DFT results

Nowotny–Juza LiZnAs by TASK → calculated VBM–CBM gap 1.93 eV [expt.: band gap 1.51 eV (300 K, optical absorption edge)]
LaCoP in I4₁md, #109, -0.8% biaxial strain in the (001) plane by r2SCAN+SOC → calculated VBM–CBM gap 0.00 eV